Simulation summary

Calculations on CuIrTi2Zr2 (space group P4/mmm) (1/1 superlattice) with HISS yield a calculated band gap of 0.00 eV.
Calculations on Al2MgSe4 (space group I-4) with DFT-HSE06 yield a calculated band gap of 3.73 eV.
Calculations on MgCaGeSiN4 (space group I-4) (1/1 superlattice) with DFT-HSE06 yield a calculated band gap of 4.38 eV.
With DFT-r2SCAN, we obtain for PdNi2Ta (space group Pmmn) a calculated band gap of 0.00 eV.
Calculations on GeS2 (space group P42/nmc) with evGW0@r2SCAN yield a calculated band gap of 2.94 eV. Experiment gives GeS2 (phase not stated) a band gap of 3.4 eV.
With BLYP, we obtain for Y2SeSF2 (space group P2/m) (1/1 superlattice) a calculated band gap of 2.57 eV.
With DFT-HSE06, we obtain for ordered Ta0.5Nb0.5Al3 (space group P4/mmm) (1/1 superlattice) a calculated band gap of 0.00 eV.
Calculations on Cu5RhMoTa (space group Amm2) (1/1 superlattice) with DFT (LDA) yield a calculated band gap of 0.00 eV.
With DFT-HSE06, we obtain for Pd4Au (space group Immm) a calculated band gap of 0.00 eV.
With DFT-r2SCAN, we obtain for Hg2Cd2S2TeSe (space group R3m) (2 + 2 superlattice) a calculated band gap of 0.00 eV.
With DFT-PBEsol, we obtain for FeV2 (space group I4/mmm) a calculated band gap of 0.00 eV.
With BLYP, we obtain for tetragonal LaSeF a calculated band gap of 1.39 eV. Measurements on it find a band gap of 2.2 eV.
With DFT-HSE06, we obtain for ordered AlGaSe1.5S0.5Te (space group Pm) (2/2 superlattice) a calculated band gap of 2.85 eV.
With DFT-HSE06, we obtain for AgCuY2O4 (space group P-6m2) (1/1 superlattice) a calculated band gap of 3.44 eV.
With HISS, we obtain for Sn3In3Ni4 (space group P2/c) (2/2 superlattice) a calculated band gap of 0.00 eV.
With DFT-HSE06, we obtain for ZnNi2Fe2Ta (space group P-4m2) (2/2 superlattice) a calculated band gap of 0.00 eV.
Calculations on ordered NbSn0.5Si0.5As (space group P-4m2) (1/1 superlattice) with DFT (LDA) yield a calculated band gap of 0.00 eV.
With vdW-DF-cx, we obtain for ordered Sr0.5Ca0.5IrO3 (space group C2/m) (2/2 superlattice) a calculated band gap of 0.00 eV.
With DFT (LDA), we obtain for PtRuFe (space group I4mm) (remark: not the ground state) a calculated band gap of 0.00 eV.
With GAM, we obtain for GaScGeTe (space group P2/m) (1/1 superlattice) a calculated band gap of 0.00 eV.
With N12-SX, we obtain for CuHg2GaSe4 (space group I-42m) a calculated band gap of 0.41 eV.
With DFT-HSE06, we obtain for TlNb3 (space group Pm-3n) a calculated band gap of 0.00 eV. When it is measured, the band gap is 0 eV (A15, a metal, no gap).
Calculations on Y10BC (space group P2/m) (1/1 superlattice) with r2SCAN-L yield a calculated band gap of 0.00 eV.
With DFT (LDA), we obtain for CuCo4Ta (space group F-43m) a calculated band gap of 0.00 eV.